Computed values

According to r²SCAN, Ta3C2 (Immm) has a ρ_calc of 14.64 g/cm³, an energy relative to competing phases of 54 meV per atom, an atomization energy per atom of 8.48 eV per atom and a density of states at the Fermi level of 0.34 per eV per atom.
At the r²SCAN level, the point defect Cl_i in Sc3Ru2Zn (P4/mmm) shows a binding energy E_b of one inserted Cl atom of -0.23 eV, a relaxation volume of one Cl interstitial of 25.5 Å^3 and a total magnetic moment of the cell with one extra Cl atom relative to the pristine cell of 0.00 μ_B.
At the a hybrid's calculation of manganese's light (HSE06 ΔSCF on r2SCAN+U's structure, scaled to measurement) level, Mg2Cd3Se5 (Cmc21) (ion: Mn2+) shows a Mn²⁺ emission energy of 2.213 eV.
At the G0W0 with the Wannier-Mott model (from r2SCAN) level, cadmium metastannate (Pnma) (remark: with the binding by the Wannier-Mott model) shows a calculated optical energy gap from BSE on top of G0W0 of 2.72 eV and a G0W0-BSE energy of the first direct exciton of 2.72 eV. Experiment gives CdSnO3 (Pnma) a band gap of 3.0 eV (powder).
According to HSE06, AgMnBr4 (P21/c) has a calculated bandgap of 0.76 eV.
According to r²SCAN, Cu2IrO5 (C2/c) has a ρ_calc of 8.02 g/cm³, an energy relative to competing phases of 70 meV per atom, an atomization energy per atom of 4.33 eV per atom and a density of states at the Fermi level of 0.41 per eV per atom.
At the r²SCAN level, β-Ag2Te (P21/c) shows a formation energy of -0.09 eV per atom. Experiment gives Ag2Te (P21/c) a formation enthalpy of -36 kJ/mol (298.15 K).
According to r2SCAN+rVV10, against HSE06's band edges, the point defect S_i in Hg3ZnS4 (P-43m) has a defect donor level below the conduction band edge of 0.40 eV and a deepest defect level measured from the nearest band edge of 0.50 eV.